| Compound | Space group | Case | measured | Theory | Magnetization M [μ_B/atom] |
|---|---|---|---|---|---|
| tetragonal MnNi₅Ga₄ | #123 | - | - | mBEEF | 0.47 |
| trigonal SrCoPdO₆ | #149 | - | - | PBEsol | 0.33 |
| tetragonal Bi₂FeAlO₆ | #123 | - | - | OFR2 | 0.10 |
| cubic Tm₃PbB | #221 | - | - | PBEsol | 0.95 |
| monoclinic MnGe₂ | #12 | - | - | PBEsol | 0.07 |
| tetragonal MnAl₃ | #136 | +1.6% (001) biaxial strain, out-of-plane dimension fixed | - | MN15-L | 0.49 |
| tetragonal Mg₃Co₄Ga | #123 | - | - | LDA | 0.17 |
| orthorhombic UAu₂ | #65 | +3% (001) biaxial strain | - | r2SCAN-L | 0.00 |
| orthorhombic CaMgV₄O₁₀ | #38 | - | - | HLE17 | 0.25 |
| tetragonal LaMnPtGe₂ | #119 | -3% (001) biaxial strain, out-of-plane dimension fixed | - | HSE06 | 0.00 |
| rhombohedral americium antimonide | #166 | - | - | LDA | 0.00 |
| orthorhombic iron monoboride | #62 | ferromagnetic order | FeB (beta-FeB type, Pnma): saturation moment per atom 0.55 μB (4 K, magnetometry) | r²SCAN | 0.89 |
| cubic Sr₂TiRuO₆ | #225 | - | - | SCAN+rVV10 | 0.20 |
| Ag2CuF4 | Cmce | +0.5% biaxial strain in the (001) plane | - | PBEsol+U+D3(BJ) | 0.14 |
| rutile MoO2 | P42/mnm | +1.5% biaxial strain in the (110) plane | - | r²SCAN | 0.67 |
| hexagonal CsTiI₃ | #194 | +2% (10-10) biaxial strain | - | LDA | 0.28 |